In2Ga3AlN6 (P3m1, no. 156) / GFN1-xTB (tight binding) / volume: 14.2 Å³ per atom
AgInNb2O7 (I-4m2, no. 119), at 2.5 GPa / LDA / volume: 13.2 Å³ per atom
KHF2 (I4/mcm, no. 140), -1.2% biaxial strain in the (110) plane / PBE / volume: 14.0 Å³ per atom; vs measured: unstrained KHF2 (I4/mcm): volume = 13.68 Å³/atom (diffraction)
ordered Si0.5Ge0.25Sn0.25 (Pmma, no. 51), +0.8% uniaxial strain along [100] / SevenNet-0 (machine-learned potential) / volume: 24.4 Å³ per atom
Ag5CuSn2 (Pm, no. 6) / PBE / volume: 18.7 Å³ per atom
SiO2 (I4/mmm, no. 139) / PET-OMat-S (machine-learned potential) / volume: 17.8 Å³ per atom; vs measured: SiO2 (P3221): volume = 12.55 Å³/atom (diffraction)
pyrite-type CoSe2, +1% uniaxial strain along [111] / PBEsol / volume: 15.8 Å³ per atom; vs measured: unstrained CoSe2 (Pa-3): volume = 16.76 Å³/atom (diffraction)
Ag (R-3m, no. 166), -1.5% uniaxial strain along [1-100] / LDA / volume: 16.2 Å³ per atom; vs measured: unstrained Ag (Fm-3m): volume = 17.05 Å³/atom (293 K, diffraction)
Cd4SSeTe2 (Pm), at 1.5 GPa / Stillinger-Weber (force field) / volume: 29.0 Å³ per atom
Mg4HfSiO8 (C2/m, no. 12), at 8 GPa / PBE / volume: 10.4 Å³ per atom
HgAs2O6 (P-31m, no. 162), +2.25% biaxial strain in the (0001) plane / PBE+D4 / volume: 12.2 Å³ per atom; vs measured: unstrained HgAs2O6 (P-31m): volume = 11.28 Å³/atom (293 K, diffraction)
TlSbO2 (P4mm, no. 99), -1.5% biaxial strain in the (001) plane / PBEsol+D3(BJ) / volume: 16.9 Å³ per atom